First-principles data

Q: What does PBE give for TlInV2O6 (space group R-3, #148) (100% unlike-species pairs, R-3 ordering)?
A: The relative energy E_rel (reference: R3 ordering) is 9.951 meV atom⁻¹.

Q: What does PBEsol give for beta-quartz silica (shear strain of +2.25% between the [1-100] and [11-20] directions) (remark: doubtful)?
A: The harmonic mean of the directional hole effective masses is 3.014 m_e.

Task: estimate the PBE result for MgCd2ZnS4 (space group Pmmm, #47) (under 6 GPa pressure).
Answer: cell length a 3.704 angstrom, length of lattice vector b 5.235 angstrom, unit cell dimension c 7.398 angstrom, crystal density 5.126 g/cm³, mean distance to the closest neighbouring atom 2.602 angstrom and shortest S–neighbor distance in the first coordination shell 2.584 angstrom

Task: estimate the PBEsol result for ScNbSi2 (space group Pmn2_1, #31) (+1.2% biaxial strain parallel to (010)).
Answer: distance from Si to its farthest first-shell neighbor 2.925 angstrom and out-of-plane strain ε_⊥ for the (010) orientation -0.972 %

Task: estimate the PBE result for Zr2CN (space group P4/mmm, #123) (uniaxial strain ε = +3% along [001]).
Answer: density of states within about 0.2 eV of the Fermi energy 0.258 states/eV per atom, mean Fermi speed 7.930 10⁵ m/s, strain energy E_s 14.46 meV atom⁻¹ and uniaxial stress σ (positive in tension) 11.82 GPa

Q: What does PBE give for Ba2FeVO6 (space group Pmm2, #25) (-1.5% biaxial strain parallel to (100))?
A: The net magnetic moment μ is 0.39 μB per atom.

Q: What does PBEsol give for rock-salt yttrium monosulfide (remark: without LO-TO splitting)?
A: The highest phonon wavenumber at q = 0 (without LO–TO splitting) is 300 1/cm.

Task: estimate the rSCAN result for KTaO3 (space group Pm-3m) (+2% biaxial strain in the (001) plane).
Answer: calculated E_g (direct) 3.120 eV
Measurements on unstrained KTaO3 (Pm-3m) find a smallest direct gap of 4.35 eV (single crystal, spectroscopic ellipsometry).

Task: estimate the LDA result for Bi2RuAlO6 (space group P4/mmm).
Answer: density of states within about 0.2 eV of the Fermi energy 0.362 states/eV per atom

Task: estimate the PBE result for GeSi3 (space group P-4m2) (-1.5% biaxial strain in the (100) plane).
Answer: lowest optical phonon frequency at Γ (imaginary shown as negative) 115.9 1/cm

Q: What does PET-MAD-S 1.6 (machine-learned potential) give for CoAuSe4 (space group P2_1/c, #14) (-1% biaxial strain parallel to (001))?
A: The strain energy E_s is 1.837 meV atom⁻¹ and the average in-plane stress (tensile positive) is -1.514 GPa.

Q: What does SCAN give for Pb2RuNbO6 (space group P4/mmm, #123)?
A: The net magnetic moment μ is 0.00 μB per atom.

Q: What does r2SCAN give for Al6NP3Sb2 (space group P3m1, #156) (under 1.5 GPa pressure)?
A: The mean atomic volume is 21.0 Å3/atom.

Q: What does optB88-vdW give for wurtzite ZnSe (space group P63mc) (+1% biaxial strain in the (0001) plane)?
A: The strain energy E_s is 1.831 meV atom⁻¹ and the average in-plane stress (tensile positive) is 1.265 GPa.

Q: What does PBEsol give for La3Ni4Si4 (space group Immm) (+1% biaxial strain in the (001) plane, other dimensions held)?
A: The mean distance to the closest neighbouring atom is 2.555 angstrom, the shortest Ni–neighbor distance in the first coordination shell is 2.343 angstrom and the distance from Ni to its farthest first-shell neighbor is 2.370 angstrom.

Task: estimate the PBEsol result for FeCoPt (space group P3m1, #156).
Answer: calculated electronic band gap 0.00 eV